DFT results

| crystal | space group | system | measured | theory | remark | result |
|---|---|---|---|---|---|---|
| titanium(IV) sulfide | P-3m1, trigonal | two-dimensional structure, 3L | - | PBE+D3(BJ) | - | workfunction 5.82 eV |
| Pt2SeTe3 | Cm | - | - | DFT-PBEsol | doubtful | E_f -0.41 eV per atom |
| Y2HfGeO7 | Cm, monoclinic | (010) surface, 4.6-Å-thick slab | - | MACE-MPA-0 (machine-learned potential) | - | surface energy per unit area 1.33 J m-2 |
| CoAl2 | I4/mmm | - | - | DFT-PBEsol | - | unit cell dimension a 3.011 Å; cell length c 8.313 Å; calculated density 4.976 g/cc; mean distance to the closest neighbouring atom 2.480 Å; separation of the closest pair of atoms 2.480 Å |
| Mn2SbAs | P-6m2 | - | - | PET-OMat-S (machine-learned potential) | doubtful: the cell and its end members may not have kept one structure | ΔE_mix vs. P63/mmc MnSb and P63/mmc MnAs 36.25 meV/atom |
| tetragonal silver thiogallate | - | (110) surface, 8.2-Å-thick slab | - | r2SCAN+D4 | - | ionization energy 6.23 eV |
| Si7C | P-1 | B substituting for C, 1 in 4 | - | DFT-r2SCAN | - | ΔE_sub -0.67 eV |
| InGaSe2 | R3m | - | - | PBE+D3(BJ) | - | unit cell dimension a 3.897 Å; cell length c 24.36 Å |
| BaTaO3 | Pm-3m | Ca substituting for Ba, 1 in 8 | - | DFT-PBE | - | unit cell dimension a 4.117 Å; mean distance between the dopant and its 12 nearest neighbours 2.866 Å; volume change per atom -0.926 % |
| indium monoselenide | R3m, rhombohedral | - | - | SevenNet-l3i5+D3(BJ) (machine-learned potential) | - | average volume per atom 29.8 Å³/atom |
| CePd2Ga2 | P4/nmm, tetragonal | - | - | DFT-r2SCAN | - | electronic DOS in a window of about ±0.2 eV centered on the Fermi energy 0.850 states/eV per atom; spin polarization ratio near the Fermi energy 16.01 %; largest on-site spin moment 0.905 Bohr magnetons |
| xenotime yttrium orthophosphate | - | - | density = 4.27 g/cm³ (xenotime), a = 6.88 Å (H0_3 type) | DFT-PBEsol | - | calculated density 4.292 g/cc; mean distance to the closest neighbouring atom 1.673 Å; unit cell dimension a 6.883 Å; cell length c 6.006 Å; mean separation ⟨d⟩ between yttrium and its 8 closest neighbors 2.332 Å |
| tetragonal germanium arsenide | - | Ge_i (q = 0) defect, 32-atom simulation cell, As-rich chemical potentials | - | vdW-DF-cx | doubtful: it includes the strain energy of another functional's geometry | defect formation energy 2.34 eV |
| W3ZrS8 | P-6m2 | Cl substituting for S (site 1 of 4), 1 in 24 | - | PBE+D3(BJ) | - | ΔE_sub 1.38 eV |
| thallium(I) iodide | Fm-3m, cubic | (001) surface, 3.6-Å-thick slab | - | revPBE | - | surface energy per unit area 0.06 J m-2 |
| palladium diselenide | Pbca, orthorhombic | Bi_Se defect, 1 out of 16 | - | PET-OMAD-S (machine-learned potential) | doubtful: it includes the strain energy of another functional's geometry | ΔE_sub -0.09 eV |
| Sr4HfTiZr2O12 | P4/m, tetragonal | - | - | DFT-PBEsol | - | highest zone-center phonon frequency of the computed cell 827.9 cm-1 |
| InGaAlAs3 | P3m1, trigonal | (11-20) surface, 6.3-Å-thick slab | - | DFT-PBE | - | E_vac − E_CBM 4.66 eV |
| ZrSnS4 | P2/m, monoclinic | two-dimensional structure, 1 ML | - | rSCAN | - | ionization energy 6.92 eV |
| TaSiC2 | P3m1, trigonal | (11-20) surface, 6.4-Å-thick slab | - | DFT-PBE | - | workfunction 3.91 eV |
| Mo3SSe4Te | Cm, monoclinic | I_Se defect (site 1 of 4), 1 out of 12 | - | PBE+D3(BJ) | - | unit cell dimension a 13.19 Å; b lattice parameter 3.301 Å; cell length c 9.991 Å; mean distance between the dopant and its 3 nearest neighbours 2.713 Å; volume change per atom 1.976 % |
| silicon dioxide | I-4, tetragonal | (110) surface, 6.3-Å-thick slab | bulk SiO2 (P42/mnm): optical gap = 8.75 eV (single crystal, 290 K, optical absorption threshold) | PBE0@PBE | - | theoretical smallest direct gap 6.047 eV |
| Ge3Si3N8 | R-3m, rhombohedral | Si_Ge (q = 0) defect, relative to the pure elements, supercell of 28 atoms | - | BLYP | - | defect formation energy -2.53 eV |
| CoFe | - | film, in (110) orientation,, around 10 angstroms thick, outermost iron swapped out for palladium | - | DFT-PBE | - | net spin moment 1.73 μ_B/atom |